DFT results

- Th₂CoIrSi₂ [Cm, monoclinic]: r2SCAN net magnetic moment μ 0.0 μ_B/atom
- Sc₃MnC₄ [Immm, orthorhombic]: r2SCAN average volume per atom 11 Å^3/atom
- orthorhombic perovskite CaZrO₃: r2SCAN ε_inf 4.27, frequency of the lowest-lying optic mode at the zone centre 91 1/cm, wavenumber of the highest vibrational mode at the Brillouin zone center with TO–LO splitting 770 1/cm, mean polar phonon frequency 137 1/cm
- LiMo2S4 [I4122]: r2SCAN average volume per atom 19 Å^3/atom
- anyuiite (AuPb₂): r2SCAN net magnetic moment μ 0.0 μ_B/atom
- RbSnBr₃ [Pnma, orthorhombic]: r2SCAN+rVV10 conduction-band effective mass 0.37 m_0
- BaPdH₂ [P4/mmm, tetragonal]: PBEsol average volume per atom 15 Å^3/atom
- Ba₇Mg₂₆P₇ [P4/mmm, tetragonal]: r2SCAN (remark: the magnetic order is undecided) maximum magnetic moment on an individual atom 0.65 Bohr magnetons, magnetisation μ0M 0.03 T, absolute value of the spin polarization at EF 26 %
- Bi₂Se₃ [C2/m, monoclinic]: r2SCAN+rVV10 low-frequency dielectric constant 45; vs experimental value: Bi2Se3 (Sb2Te3 type): static permittivity = 100 (single crystal, in the basal plane, 298 K, from two-oscillator fit, far-infrared reflectivity)
- NaAg(IO₃)₂ [P2₁/c, monoclinic]: r2SCAN net magnetic moment μ 0.0 μ_B/atom
- chalcopyrite CdSiAs₂: an optimally tuned hybrid (PBE-based, with a spin-orbit correction) offset of the lowest direct gap above the band gap, calculated with the optimally tuned hybrid 0.00 eV
- KCu₂Se₂ [I4/mmm, tetragonal]: r2SCAN electron-phonon resistivity at 300 K 48 μΩ·cm
- MoPt [Pmma]: PBEsol electron-phonon resistivity at 300 K 20 μΩ·cm
- Rb₂Ge₂O₅ [R32, rhombohedral]: r2SCAN+rVV10 ΔE vs. competing phases 30 meV per atom
- Cu₂PdWSe₄ [P4̄2m, tetragonal]: r2SCAN average volume per atom 23 Å^3/atom
- Na2Ba [P6222]: r2SCAN net magnetic moment μ 0.0 μ_B/atom
- Ga₂TaN₂ [P6₃/mmc, hexagonal]: r2SCAN+rVV10, for the best-conducting or the mean polarisation lowest plasmon energy for the most conductive or the average polarisation 14.49 eV
- CaSnN₂ [R3̄m, rhombohedral]: a calculation of effective masses (r2SCAN on HSE06's structure, without spin-orbit coupling) mean hole effective mass mh* 0.78 m_0, conduction-band density of states effective mass 0.21 m_0, m*e along the lightest axis 0.21 m_0, electron effective mass in the heaviest direction 0.23 m_0, vertical energy gap from the conduction band edge to the next band up 2.30 eV, density-of-states mass md* for holes calculated with r2SCAN 4.04 m_0
- Hf₂TcIr [Fm3̄m, cubic]: r2SCAN, harmonic lowest zone-centre optical mode frequency calculated with r2SCAN (negative if imaginary) 151 1/cm, highest zone-centre mode frequency from r²SCAN, neglecting LO–TO splitting 206 1/cm, lowest phonon frequency at cell-doubling wave vectors from r2SCAN (negative values denote imaginary modes) 98 1/cm, r2SCAN most negative phonon frequency (0 if no imaginary modes) 0 1/cm, max. phonon freq. (r2SCAN) 227 1/cm, mean vibrational frequency from the r²SCAN functional 152 1/cm
- Na₃NbSbO₂(PO₄)₃ [Cc, monoclinic]: HSE06 theoretical electronic band gap 3.9 eV
- BiTiSbO6 [P312]: r2SCAN, for one domain at 0 K abs(d33) 0.0 pC/N
- SrAl₂Te₄ [I422, tetragonal]: r2SCAN+rVV10 net magnetic moment μ 0.0 μ_B/atom
- ScMo₂B₄ [Immm, orthorhombic]: PBEsol ρ_calc 6.77 g/cm^3, D(EF) 0.24 per eV per atom
- Mo2IrB2 [P4/mbm]: PBEsol average volume per atom 11 Å^3/atom; vs experimental value: Mo2IrB2 (Pnnm): volume = 11.20 Å³/atom (diffraction)
- AgAu3O6 [P1]: r2SCAN+rVV10 heat of formation -0.2 eV per atom
- MgTcB₄ [Cmmm, orthorhombic]: r2SCAN net magnetic moment μ 0.0 μ_B/atom
- Na₂CuNbS₄ [P4̄2m, tetragonal]: r2SCAN ρ_calc 2.10 g/cm^3, cohesive energy 4.12 eV per atom
- CeCrF₆ [R3̄, rhombohedral]: r2SCAN+U maximum magnetic moment on an individual atom 2.39 Bohr magnetons, magnetisation μ0M 0.00 T, ferromagnetic stabilization energy relative to the lowest competing magnetic order -1 meV per magnetic atom
- Li₂Ag [P3̄m1, trigonal]: r2SCAN net magnetic moment μ 0.0 μ_B/atom
- AgZr2N2I2 [R-3m]: r2SCAN+rVV10 heat of formation -1.2 eV per atom
- TaW₂S₆ [Cm, monoclinic]: optB88-vdW heat of formation -1.0 eV per atom
- NaCu₂Si₂ [I4/mmm, tetragonal]: r2SCAN ρ_calc 4.39 g/cm^3, ΔE vs. competing phases 47 meV per atom, cohesive energy 3.68 eV per atom, D(EF) 0.37 per eV per atom